trigonal Li₂TiCl₆ (space group P3̄1m) / HSE06+D3 / computed smallest direct gap 3.636 eV
zircon-type lanthanum orthovanadate, +2.25% biaxial strain in the (001) plane / r²SCAN / volume 15.7 Å³/atom; vs measured: unstrained LaVO4 (P21/c): volume 13.91 Å³/atom (diffraction)
monoclinic In₃Ga₃Al₄P₆Sb₄ (space group Cm) / r²SCAN / lattice constant a 34.06 Å / lattice constant b 4.145 Å / lattice constant c 7.192 Å / density 4.375 g/cm³ / mean distance to the nearest neighbour 2.474 Å / β of the conventional cell 93.90 °
orthorhombic Ca₄TiSiO₈ (space group Cmmm) / r²SCAN (remark: doubtful) / mean electron mass 1.23 m_e
B1 yttrium(III) nitride / r²SCAN / volume 14.7 Å³/atom; vs measured: volume 14.50 Å³/atom (diffraction)
tetragonal KGaSiS₄ (space group I4̄), I-4 order with 33% unlike pairs / r²SCAN / energy relative to the I-4 order with 100% unlike pairs 62.11 meV/atom
triclinic C₁₁H₈BrN₃O (space group P1̄), at 2 GPa / rVV10 (remark: doubtful) / hole mass (harmonic mean over directions) 1.942 m_e
Ba2PbMoO6 (space group C2/m) / LAK (remark: doubtful) / hole mass (harmonic mean over directions) 0.411 m_e
trigonal LaBiCu₂O₄ (space group P3̄m1), on the lattice of LaYCu2O4 / GAM / elastic constant C13 94.66 GPa / elastic constant C33 213.9 GPa / elastic constant C44 5.62 GPa / Poisson's ratio (Hill average) 0.421
tetragonal MnFe₃Co (space group I4mm) / HSE / computed band gap 0.00 eV
tetragonal UCo₂Ge₂ (space group I4/mmm), +1.6% biaxial strain in the (001) plane / GGA-PBEsol / strain normal to the (001) plane -1.861 %
rhombohedral SiNH₆F (space group R3m) / HSE06+D3 / onset of strong absorption (10 per μm) 8.081 eV / reflectance at 589 nm 3.818 % / refractive index at 589 nm 1.486 / extinction coefficient at 589 nm 0.000 / refractive index at 193 nm 1.659 / extinction coefficient at 193 nm 0.000
trigonal Zr₃Se₂Te₄ (space group P3̄m1) / HSE06+D3(BJ) / volume 26.4 Å³/atom
YMnTiSn2 (space group I-4m2) / GGA-PBEsol (remark: doubtful) / energy of formation -0.31 eV/atom
Al3B4N6As (space group R3m) / PET-MAD-S 1.6 (machine-learned potential) / lowest optical phonon at the zone centre (negative if imaginary) 69.97 cm⁻¹
monoclinic Sr₂WAgO₆ (space group C2/m), +2.4% uniaxial strain along [001] / r²SCAN / longest distance from Sr to its first shell of neighbours 2.855 Å / mean transverse strain -1.113 %
monoclinic AuSi₄Sb₂ (space group C2/m) / r2SCAN+SOC / density of states within about 0.2 eV of the Fermi level 0.298 states/eV per atom
trigonal In₃Ga₃P₅As (space group P3m1) / GGA-PBEsol / lowest optical phonon at the zone centre (negative if imaginary) 35.09 cm⁻¹
tetragonal LaY₄ (space group I4/m) / WC (remark: doubtful: it includes the strain energy of another functional's geometry) / energy relative to the R-3m structure 11.46 meV/atom
tetragonal Li₅HCl₄ (space group I4/mmm), +2% uniaxial strain along [110] / HSE03 / computed band gap 5.56 eV
orthorhombic Nb₂Ni₂GeSi (space group Pmc2₁) / OFR2 / density of states within about 0.4 eV of the Fermi level 0.622 states/eV per atom
cubic ZrIr₇ (space group Fm3̄m), -1% uniaxial strain along [110] / r²SCAN / volume 14.8 Å³/atom
tetragonal YLuBi (space group P4/nmm) / PET-OMAD-S (machine-learned potential) / elastic constant C44 22.94 GPa / Poisson's ratio (Hill average) 0.303
trigonal In₂GaAlSb₄ (space group P3m1) / PET-OMAD-S (machine-learned potential) / shear modulus (Hill average) 22.06 GPa / Young's modulus (Hill average) 56.77 GPa / elastic constant C11 74.13 GPa / elastic constant C12 32.34 GPa / elastic constant C13 24.23 GPa / elastic constant C33 89.63 GPa
tetragonal CBrN (space group I4mm) / DFT-LDA / elastic constant C11 6.43 GPa / elastic constant C12 7.52 GPa / elastic constant C13 1.59 GPa / elastic constant C33 110.4 GPa / elastic constant C44 -1.90 GPa
monoclinic Ag₃P₁₁ (space group Cm), at 1.5 GPa / DFT-LDA / hole mass (harmonic mean over directions) 0.336 m_e
orthorhombic In₂Al₃As₃P₂ (space group Imm2) / PET-MAD-S 1.6 (machine-learned potential) / lowest optical phonon at the zone centre (negative if imaginary) 58.00 cm⁻¹
cubic Nb₂WMo (space group Fm3̄m) / SevenNet-l3i5 (machine-learned potential) / shear modulus (Hill average) 41.38 GPa / Young's modulus (Hill average) 117.0 GPa / elastic constant C11 293.5 GPa / elastic constant C12 194.6 GPa / elastic constant C44 36.73 GPa / Poisson's ratio (Hill average) 0.414
orthorhombic Cs₂Na₂HfSe₄ (space group C222) / GGA-PBEsol / mean electron mass 0.43 m_e
orthorhombic Pb₃STe₂ (space group Immm), +1.5% biaxial strain in the (010) plane / GGA-PBEsol (remark: doubtful) / mean electron mass 0.13 m_e
WMoNi2 (space group P4/mmm) / GGA-PBEsol / bulk modulus 271 GPa
hexagonal ZnNi₅ (space group P6̄2m) / PET-OMat-S (machine-learned potential) / volume 11.2 Å³/atom